* 4H-carbon: HSEsol computed minimum direct band gap 6.659 eV; vs expt.: C (Fd-3m): smallest direct gap 7.3 eV (ultraviolet reflectance with Kramers-Kronig analysis)
* γ-gallium selenide: PBE+D3(BJ) unit-cell edge length a 3.780 Å, cell length c 23.80 Å, mass density 5.031 g/cm^3, mean nearest-neighbour distance 2.467 Å, mean interlayer spacing ⟨d⟩ 7.933 Å; vs expt.: a = 3.755, c = 23.91 Å (γ (3R)); GaSe (phase not stated): density 5.03 g/cm³ (298 K)
* Mn2CoNiSb2 in R3m, Pb substituting for Sb (next to 3 Co and 1 Ni), 1 in 8: DFT-LDA (remark: doubtful: it includes the strain energy of another functional's geometry) substitution energy E$_{sub}$ 1.22 eV
* rhombohedral TiHfCN in R3m, Zr at the Hf position, sublattice concentration 1/7: r2SCAN meta-GGA (remark: doubtful) substitution energy E$_{sub}$ 0.26 eV
* trigonal ordered Mg$_{0.5}$Zn$_{0.5}$Se in P3m1, neutral antisite Se on the Zn sublattice, 36-atom simulation cell, with respect to the elemental phases: GGA-PBE E$_f$ 2.93 eV
* rhombohedral HfGeSi$_4$N$_8$ in R3m: DFT-LDA transverse sound velocity v$_t$ of the polycrystalline aggregate 5.459 km s⁻¹, Debye temperature (elastic) 856.2 K
* orthorhombic lanthanum chromium triantimonide (LaCrSb$_3$) in Pbcm: GGA-PBE unit-cell edge length a 13.33 Å, lattice parameter b 6.295 Å, cell length c 6.181 Å; vs expt.: a = 13.266, b = 6.188, c = 6.1 Å (orthorhombic Pbcm, on the paper's own axes)
* zinc-blende aluminum phosphide in F$\bar{4}$3m: SevenNet-l3i5+D3(BJ) (machine-learned potential) V/N 20.2 Å3/atom
* Ga2TeSe, neutral Se-on-Te antisite in a sheet, 36-atom cell: GGA-PBEsol (remark: doubtful) electron affinity (EA) 4.19 eV
* trigonal Zr$_2$NbC$_2$N in P$\bar{3}$m1: PET-OMAD-S (machine-learned potential) (remark: without LO-TO splitting) highest-frequency Γ mode without LO–TO splitting 626 cm-1
* Fe4Se3S, sheet: GGA-PBEsol (remark: doubtful: the cell and its end members may not have kept one structure) mixing enthalpy ΔH$_{mix}$ with respect to FeS and FeSe in the same 2D structure -3.952 meV per atom
* orthorhombic ordered Ga$_{0.25}$Al$_{0.75}$N in Pmn2$_1$, neutral antisite Al on the Ga sublattice, 32-atom simulation cell, with respect to the elemental phases: PBE+D3(BJ) (remark: doubtful: it includes the strain energy of another functional's geometry) E$_f$ -1.96 eV
* monoclinic PtPdS$_4$ in P2/m, nanosheet, layer count 2: PBE+D3(BJ) electron affinity (EA) 5.25 eV
* ordered WSe$_{1.5}$S$_{0.5}$, As at the S position in a sheet, 16.7% As-doped: GGA-PBEsol separation of the outermost nuclei along the surface normal 3.486 Å, average bond length at the dopant site (3 nearest neighbors) 2.562 Å, per-atom area change ΔA/A$_0$ 0.229 %
* (010)-oriented orthorhombic PdNiSi$_2$ surface in Pmn2$_1$, film thickness 5.4 Å: DFT-LDA mean density of states in a window of roughly ±0.2 eV centred on E$_F$ 0.657 states/eV per atom
* NiCuSb2 in P-3m1, (10-10) surface, 3.5 Å film: r2SCAN meta-GGA electron work function 4.88 eV
* orthorhombic ZrTa$_2$Si$_6$ in C222: GGA-PBE ΔE$_f$ -0.51 eV/atom
* orthorhombic ordered Hf$_{0.75}$Zr$_{0.25}$O$_2$ in Amm2, Nb at the Hf position (site 2 of 2), sublattice concentration 1/6: GGA-PBEsol cell spin magnetic moment 0.999 μB
* (11$\bar{2}$0)-oriented delta-tungsten mononitride surface in P$\bar{6}$m2, film thickness 11.4 Å: DFT-LDA (remark: doubtful: it includes the strain energy of another functional's geometry) γ$_{surf}$ 2.28 J m-2
* Ga2AlN3 in P3m1, As substituting for N (site 3 of 6), 1 in 18: PBE+D3(BJ) computed widest band gap in the vicinity of the Fermi level 1.559 eV, computed energy gap between occupied and unoccupied states 1.559 eV; vs expt.: Ga2AlN3 (alloy, P63mc): band gap 4.09 eV (film, photoluminescence peak)
* hexagonal Hf$_5$Si$_3$ in P6$_3$/mcm, neutral H at an interstitial site, 32-site supercell, μ_Si at the Si-rich limit: PET-OMat-S (machine-learned potential) E$_f$ -0.59 eV
* TiTaSi4 in P21/m, (010) surface, 5.4 Å film: GGA-PBE mean nearest-neighbour distance 2.493 Å, distance between the top and bottom atomic planes of the slab 3.864 Å, shortest interatomic distance 2.375 Å
* lithium zinc nitride (LiZnN), thin (110)-oriented layer, thickness ≈ 10 Å, In substituted for the outermost Li: GGA-PBE mean nearest-neighbour distance 2.097 Å, separation of the outermost nuclei along the surface normal 11.11 Å, distance from a substituent to the closest unsubstituted atom of the slab 2.489 Å
* monoclinic Sn$_2$Si$_3$GeN$_8$ in Pm: PET-MAD-S 1.6 (machine-learned potential) ΔE$_f$ -0.48 eV/atom